| Compound | Symmetry | Case | Functional | Remark | Result | experimental value |
|---|---|---|---|---|---|---|
| CdBe₂Se₃ | Fdd2 | - | r²SCAN+rVV10 | - | ΔE_f -0.82 eV per atom | - |
| WSeS | P3̄m1 | - | r²SCAN+rVV10 | - | bulk modulus B 53 GPa | - |
| stannite-type Cu₂CdGeTe₄ | - | - | HSE06 hybrid DFT | - | calculated minimum vertical gap between the valence and conduction bands 0.74 eV; calculated E_g (with SOC) 0.46 eV | - |
| olivine-type MgAl₂S₄ | - | - | HSE06 hybrid DFT | - | calculated band gap E_g 4.06 eV | band gap 4.33 eV (single crystal, 13 K, optical absorption) |
| Tm10In3Sb3 | P-62m | - | r²SCAN+rVV10 | - | hyperbolic bandwidth 0.00 eV; CIE 1976 a,b chroma 2; CIELAB lightness 75; CIELAB a* 1; yellowness (b*) 1; lowest of the three principal plasma energies 1.37 eV | - |
| SrAg₂SiS₄ | I222 | - | r2SCAN meta-GGA | - | r2SCAN electron-phonon coupling constant λ at a doping of 0.1 holes per atom 0.39; logarithmic average phonon frequency ω_log at 0.1 holes per atom in r2SCAN 9.6 meV; r2SCAN superconducting transition temperature from anisotropic theory with 0.1 holes per atom 0.4 K; r2SCAN superconducting transition temperature at a doping of 0.1 holes per atom 0.3 K | - |
| Sr₃In | P6₃/m | - | Meep, on r²SCAN | - | WGP extinction ratio at 365 nm 12.0 dB; transmission of the wire grid at 365 nm 55 % | - |
| Rb₃Ga₂As₂ | Immm | wavelength: 1550, thickness: 10 | r²SCAN, from the optical spectrum | - | intraband plasma frequency 1.65 eV | - |
| Ba₂Lu₂O₅ | Ima2 | - | r2SCAN meta-GGA | - | calculated Kane energy E_P of the lowest direct interband transition 0.14 eV | - |
| CdBeS2 | Pna21 | - | r²SCAN's bands fitted to HSE06's (with spin-orbit coupling) | - | E_CBM − E_VBM of the bands used (HSE06+SOC) 3.62 eV | - |
| Ga4Sb3As | I-42m | - | r²SCAN+rVV10 | - | total magnetic moment per atom 0.00 μB/atom | - |
| SrRh₂P₂ | I4/mmm | - | r2SCAN meta-GGA | - | calculated band gap E_g 0.00 eV | - |
| AcIn4 | Imma | - | r²SCAN+rVV10 | - | atomic volume 27.9 A^3/atom | - |
| Zn₂SeS | P4̄m2 | - | r2SCAN meta-GGA | - | r2SCAN Boltzmann-transport lattice thermal conductivity κ_l along the best-conducting direction at 300 K 19.94 W/(m K); lattice thermal conductivity enhancement on isotopic purification at 300 K (r2SCAN) 5.1 % | - |
| RbLaSe₄ | P4/nbm | - | HSE06 hybrid DFT | - | total magnetic moment per atom 0.00 μB/atom | - |
| InAl₇N₈ | Cm | - | Meep, on r²SCAN with the gap of HSE06 | - | WGP extinction ratio at 193 nm 12.3 dB; transmission of the wire grid at 193 nm 38 % | - |
| zavaritskite (BiOF) | P4/nmm | - | HSE06 hybrid DFT | - | calculated band gap E_g 4.55 eV | band gap 3.93 eV (powder, diffuse reflectance) |
| V₆GeSi | Pm3̄ | - | r2SCAN meta-GGA | - | atomic volume 13.0 A^3/atom | - |
| Cu₁₁Nb₆O₂₆ | P1̄ | - | r²SCAN+U | - | bulk modulus B 81 GPa | - |
| Ta3Ir4Al | P4/mmm | - | r2SCAN meta-GGA | - | plasma frequency anisotropy ω_p,mid/ω_p,max along the principal axes 1; integrated solar absorptance A_sol of an optically flat surface 42 %; visible light transmission (VLT) at 200 nm film thickness 0.00 %; −ε_1/ε_2 at 555 nm 0.00; reflectance at 555 nm 50 %; difference in reflectivity between polarization directions at a wavelength of 555 nm 5 points | - |
| ScBC | Cmcm | - | isotropic Eliashberg theory in r²SCAN | - | T_c (isotropic Migdal–Eliashberg) 0.0 K | - |
| Sm₂TlTe (110) surface | Fm3̄m | - | r2SCAN meta-GGA | - | surface formation energy 0.54 J m⁻² | - |
| Li₅Fe₃Sb₂O₁₀ | P1 | - | r²SCAN+U | - | D_calc 4.88 g/cm^3; energy relative to competing phases 87 meV/atom | - |
| Zr₃NbC₄ | R3̄m | - | r²SCAN with the coupling to phonons | - | r2SCAN electronic specific heat coefficient γ, including any spin-orbit correction 7.72 mJ/(mol K²) | - |
| MgInBr₃ | Pnma | - | G₀W₀@r²SCAN | - | onset energy of fast electron-initiated impact ionization (G0W0) 7.75 eV; calculated G0W0 quasiparticle gap used in the ionisation rate calculation 3.44 eV; electron lifetime τ(E_c + 15 eV) from G_0W_0 0.87 fs | - |
| Ca₂V₃O₈ | C2/m | temperature: 300 | Boltzmann equation in PET-OMat, on a structure that the potential relaxed and DFT didn't | without scattering by spins | orientationally averaged κ_ph at T = 300 K from the BTE with MLIP force constants 5.68 W/(m K); κ_L along the highest-κ_L direction (BTE, MLIP, 300 K) 6.77 W/(m K); phonon thermal conductivity κ_ph in the direction where it is lowest, from the Boltzmann equation with an ML potential at 300 K 4.72 W/(m K); MLIP-based Boltzmann-transport lattice thermal conductivity anisotropy (highest/lowest direction) at 300 K 1.43; average isotopically pure lattice thermal conductivity at 300 K (BTE, machine-learning potential) 5.69 W/(m K); aa component of the lattice thermal conductivity tensor at 300 K (phonon Boltzmann equation, ML interatomic potential) 4.94 W/(m K) | - |
| XA-type Fe₂NiAl | - | double counting: fixed, bands: r2scan, kelvin: 600, wavelength: 5000 | r²SCAN+DMFT at 600 K with a fixed double counting, paramagnetic, from the conductivity under 0.5 eV | - | plasma energy from the DMFT conductivity integrated up to 0.5 eV 3.56 eV | - |
| Pr₂Cu₂Ge₃ | Cmcm | - | r2SCAN meta-GGA | - | atomic volume 19.8 A^3/atom | - |
| BeZnSi₂P₄ | I4̄ | - | AMSET without the carriers' screening of phonons (r²SCAN's bands fitted to HSE06's, with spin-orbit coupling) | - | ratio of POP to total scattering rate for electrons in the pristine crystal at T = 600 K 86 %; n-type power factor anisotropy at 600 K (AMSET, best-axis peak over worst-axis value at the same doping) 1.2; AMSET power factor at 600 K and optimal electron doping along the most favourable axis 61.0 μW/(cm K²); electron conductivity σ_n at 600 K (10¹⁹ electrons/cm³, AMSET) 161 S/cm; AMSET-calculated mobility at 600 K for an electron concentration of 10¹⁹ cm⁻³ 101 cm²/Vs | - |
| Zr₃InN | Cmcm | - | r2SCAN meta-GGA | - | bulk modulus B 134 GPa | - |
| MgGaAlS4 | I-4 | - | HSE06 hybrid DFT | - | calculated minimum vertical gap between the valence and conduction bands 4.32 eV | - |
| K₂NaInSb₂ | Cmce | - | an independent-particle absorption spectrum (r²SCAN+rVV10, shifted to HSE06's gap) | - | calculated blueshift of the optical absorption onset from the electronic band gap 0.12 eV; birefringence at 589 nm 0.491; real part of the complex refractive index at 589 nm 3.85 | - |